DFT results

We ran r2SCAN+rVV10 on CaInI3 in Cmcm and found that its theoretical E_gap is 3.10 eV. When rhombohedral La3Cu2 in R-3, no. 148 is calculated with DFT (r2SCAN), the theoretical E_gap is 0.00 eV. We ran DFT (r2SCAN) on orthorhombic Ba3AlO5 in Pnma, no. 62 and found that its theoretical E_gap is 0.54 eV. When trigonal Zr8H in P3m1, no. 156 (nonmagnetic calculation) is calculated with DFT (r2SCAN), the theoretical E_gap is 0.00 eV. When xenotime-type ScAsO4 is calculated with hybrid DFT (HSE06), the theoretical E_gap is 6.04 eV. We ran hybrid DFT (HSE06) on ilmenite AgSbO3 in R-3 and found that its theoretical E_gap is 1.80 eV. In experiments on it, the band gap is 2.5 eV (ilmenite, ceramic, 300 K, spectroscopic ellipsometry). When half-Heusler ZrPdSn is calculated with DD-RSH-CAM with spin-orbit coupling, the theoretical E_gap is 0.48 eV. When YNiSb in F-43m is calculated with r2SCANh, the theoretical E_gap is 0.68 eV. When orthorhombic Na3CuO2 in Ibam, no. 72 (start: r²SCAN) is calculated with GW (G0W0@r2SCAN), the theoretical E_gap is 2.90 eV. We ran hybrid DFT (HSE06) on uzonite (As4S5) and found that its theoretical E_gap is 2.52 eV. We ran r2SCAN+U+rVV10 on rock-salt CaO in Fm-3m, no. 225 and found that its theoretical E_gap is 4.16 eV. When CaO (Fm-3m) is measured, the band gap is 6.9 eV (direct, from optical data). When K2Ti8O17 in C2/m is calculated with r2SCAN+U, the theoretical E_gap is 3.46 eV.